Simulation summary

TM gives GaAl4Ni (P4/mmm) (on the lattice of NiAl4Si) a calculated band gap of 0.00 eV.
Experiment gives Rb2TeBr6 (Fm-3m) a band gap of 2.19 eV (experimental optical value tabulated in a review). GW (G0W0 from r2SCAN) predicts that rubidium hexabromotellurate (I4/m) has a calculated band gap of 3.72 eV.
HSE gives TiCsO6Cl (P312) (+1.2% biaxial strain in the (0001) plane) a calculated band gap of 2.74 eV.
HSE predicts that TiCdCu2S2Se2 (Fmm2) (on the lattice of Cu2ZnTiS2Se2) has a calculated band gap of 1.51 eV.
r²SCAN gives Zn2Pd4TiTa (Cmmm) a calculated band gap of 0.00 eV.
GGA-PBEsol predicts that InZn3LaCa (P3m1) (on the lattice of BaLaZn3In) has a calculated band gap of 0.00 eV.
TASK gives AlGaInSb3 (Pmm2) a calculated band gap of 1.02 eV.
DFT-LDA gives Cd2RbCsP2 (P4mm) (-1.6% biaxial strain in the (001) plane) a calculated band gap of 0.47 eV.
v2-sregTM gives Pb2Fe (Fmmm) a calculated band gap of 0.00 eV.
HISS predicts that ZnCdMgO3 (P-3m1) has a calculated band gap of 3.80 eV.
r²SCAN predicts that In2MgSeS2Te (P1) has a calculated band gap of 1.80 eV.
HSE predicts that Mg2ScAu (P4mm) has a calculated band gap of 0.00 eV.